First-principles data

HfSeTe, sheet | GGA-PBEsol | workfunction 4.9 eV
BiI2LaO2, sheet | PBE+rVV10L (remark: doubtful) | CBM depth below vacuum 4.9 eV
ReTcO6 (space group P4/mmm) | r²SCAN | near-Fermi-level density of states (DOS, window half-width ≈ 0.4 eV) 0.244 states/eV per atom
Hf2CoCuGe2 (space group R3m), (11-20) surface, 6.2 Å film | r²SCAN | workfunction 4.3 eV
Ta2Se (space group P4/nmm), (100) surface, 6.7 Å film | GGA-PBE | workfunction 4.0 eV
BaZrO3 (space group I4/mcm) | GGA-PBEsol | calculated density 6.296 g/cm³ | ⟨dNN⟩ 2.240 Å | unit-cell edge length a 5.899 Å | unit-cell parameter c 8.384 Å | mean nearest-neighbour (NN) distance of zirconium for a coordination number of 6 2.096 Å; vs experiment: BaZrO3 (cubic, Pm-3m): density = 6.26 g/cm³ (theoretical density)
Cu5IrMoW (space group Amm2, No. 38) | MS2 | near-Fermi-level density of states (DOS, window half-width ≈ 0.4 eV) 0.656 states/eV per atom
AgAl3 (space group Cmmm, No. 65), copper substituting for silver (Cu_Ag), 1/8 substitution | LDA | near-Fermi-level density of states (DOS, window half-width ≈ 0.4 eV) 0.355 states/eV per atom
ordered NiGe0.5Si0.5 (space group Pmc21, No. 26) | RPBE | formation enthalpy -0.3 eV per atom
GeSiO4 (space group C2221), (110) surface, 10.2 Å film | GGA-PBE | VBM depth below vacuum 8.3 eV
Ge4HfNb (space group F222, No. 22) | r²SCAN | near-Fermi-level density of states (DOS, window half-width ≈ 0.4 eV) 0.296 states/eV per atom
CdMg2O6Zn3 (space group Cm, No. 8), neutral cadmium antisite on the magnesium site (Cd_Mg) (site 1 of 2), supercell size: 24 atoms, reference: pure elements | SevenNet-l3i5 (machine-learned potential) | energy of formation 3.5 eV
C3Hf2Ti (space group Immm, No. 71) | SevenNet-0 (machine-learned potential) | Hill shear modulus 148.6 GPa | aggregate Young's modulus Y (VRH) 373.1 GPa | Poisson's ratio (Voigt–Reuss–Hill average) 0.255 | polycrystalline P-wave velocity 6.630 km s⁻¹ | transverse acoustic velocity vT in polycrystalline form 3.800 km s⁻¹ | ΘD (elastic) 551.2 K
CrPTi (10-10) (space group P-62m, No. 189), film 5.5 angstroms in thickness | LDA (remark: doubtful) | workfunction 4.1 eV
Ru2B3 (space group P63/mmc), (10-10) surface, 10.0 Å film | GGA-PBE | workfunction 5.0 eV
B4Co4ScY (space group P4/mmm, No. 123), neutral yttrium antisite on the cobalt site (Y_Co), 40 atoms/cell | r²SCAN | near-Fermi-level density of states (DOS, window half-width ≈ 0.4 eV) 0.454 states/eV per atom
alpha-germanium monosulfide | rSCAN | hole effective mass (harmonic mean over directions) 0.477 m0; vs experiment: hole mass = 1.59 m_e (orthorhombic layered, along b, 77 K, ARPES)
MgCdI4, neutral Mg-on-Cd antisite in a sheet, 36-atom cell, from the pure elements | SevenNet-0 (machine-learned potential) | energy of formation -1.4 eV
Ba (space group Im-3m), La substituting for Ba, 1 in 32 | MACE-MPA-0 (machine-learned potential) | substitutional energy 0.7 eV
Nb2O8VW (space group P2/m, No. 10) | LDA | atomic volume 11 Å3/atom
willemite-II silicon nitride, bismuth substituting for silicon (Bi_Si), 1/12 substitution | PBE+D3(BJ) | total magnetization of the cell 0.959 μ_B | highest spin magnetic moment among all atomic sites 0.129 μ_B
ordered Mg0.2Zn0.8Te (space group R3m, No. 160) | PET-OMat-S (machine-learned potential) | C44 14.70 GPa | Poisson's ratio (Voigt–Reuss–Hill average) 0.309 | polycrystalline P-wave velocity 3.520 km s⁻¹ | transverse acoustic velocity vT in polycrystalline form 1.851 km s⁻¹ | ΘD (elastic) 197.2 K
zinc selenide (ZnSe), (110) face, film 13.9 angstroms in thickness | GGA-PBEsol | surface energy σ 0.4 J/m²; vs experiment: surface energy = 0.6 J/m² ((110) face, fracture energy, fracture experiments)
Ir3Sc, (111) film, thickness ≈ 9 Å, La substituted for the outermost Sc | rev-vdW-DF2 (remark: doubtful) | near-Fermi-level density of states (DOS, window half-width ≈ 0.2 eV) 0.825 states/eV per atom
CKLaO6Si (space group Pmn21, No. 31) | GGA-PBEsol | formation enthalpy -2.4 eV per atom
HgY (space group Pm-3m, No. 221), neutral yttrium vacancy (V_Y), 32-atom cell, Y-rich growth conditions | r²SCAN | energy of formation 1.8 eV
CuIn2O4 (space group I41/amd, No. 141), germanium substituting for indium (Ge_In), 1/8 substitution | GGA-PBEsol | near-Fermi-level density of states (DOS, window half-width ≈ 0.4 eV) 0.498 states/eV per atom | spin polarization near EF -68.93 % | total magnetization of the cell 3 μ_B | highest spin magnetic moment among all atomic sites 0.506 μ_B
rock-salt lead sulfide, neutral sulfur antisite on the lead site (S_Pb), 32-atom cell, Pb-rich growth conditions | r²SCAN (remark: doubtful: it includes the strain energy of another functional's geometry) | energy of formation 4.5 eV
Ge3MnNi2Pd3 (space group Amm2, No. 38) | SevenNet-0 (machine-learned potential) | atomic volume 14 Å3/atom
Cu2MnSn (001) (space group Cmcm, No. 63), film 6.5 angstroms in thickness | GGA-PBEsol | workfunction 4.5 eV
aluminum antimonide (AlSb) (space group I-4m2, No. 119), (100) face, film 10.9 angstroms in thickness | GGA-PBE | near-Fermi-level density of states (DOS, window half-width ≈ 0.2 eV) 0.433 states/eV per atom
AlIn2P3 (space group Imm2, No. 44) | r²SCAN+D3(BJ) | computed smallest direct gap 1.877 eV